Calculated properties

MACE-MPA-0 (machine-learned potential) gives Ta2MoPd9 (space group P4/mmm) (+3.6% (001) biaxial strain) a cell volume per atom of 16.1 Å3/atom.
r2SCAN+rVV10 predicts that trirutile MgBi2O6 has a cell volume per atom of 12.6 Å3/atom.
r2SCAN gives Sr3Zn6Al3PbGe2 (space group Fmm2) a cell volume per atom of 21.4 Å3/atom.
PBEsol gives Sc5Sb4Se (space group Immm) a cell volume per atom of 23.6 Å3/atom.
optB88-vdW predicts that rock-salt HfC (space group Fm-3m) has a cell volume per atom of 12.6 Å3/atom.
PBEsol predicts that MgY2Ag (space group Fm-3m) has a cell volume per atom of 24.5 Å3/atom.
LDA+SOC predicts that Sr6IrO (space group P-31m) has a cell volume per atom of 36.4 Å3/atom.
BLYP gives tungsten (space group I4/mmm) a cell volume per atom of 17.1 Å3/atom. As measured, W (Im-3m) has a volume of 15.85 Å³/atom (diffraction).
HISS predicts that Y3PdIn5 (space group P-62m) (-0.75% strain applied along the [1-100] axis) has a cell volume per atom of 23.8 Å3/atom.
PBEsol gives Fr2CuBr5 (space group P4/mmm) a cell volume per atom of 36.0 Å3/atom.
HSE06+D3(BJ) gives H5PCl2 (space group Imm2) a cell volume per atom of 17.9 Å3/atom.
PET-OMat-S (machine-learned potential) gives silicon diselenide (space group P2_1/c) a cell volume per atom of 28.4 Å3/atom. In experiments on SiSe2 (Ibam), the volume is 28.28 Å³/atom (diffraction).
rVV10 gives C5H4N2Se2 (space group P2_1/m) (at 1.5 gigapascals) a cell volume per atom of 11.3 Å3/atom.
HSE06 predicts that 6H-Ba4Ta2O9 (space group P6_3/m) (-1.2% strain applied along the [1-100] axis) has a cell volume per atom of 17.6 Å3/atom. As measured, unstrained Ba4Ta2O9 (P63/m) has a volume of 17.83 Å³/atom (diffraction).
PET-MAD-S 1.6 (machine-learned potential) predicts that ordered Hf0.25Ti0.75Ge (space group Pmmm) has a cell volume per atom of 16.5 Å3/atom.
r2SCAN predicts that Ag3InGa2Se6 (space group C2/m) (+3% strain applied along the [100] axis) has a cell volume per atom of 21.4 Å3/atom.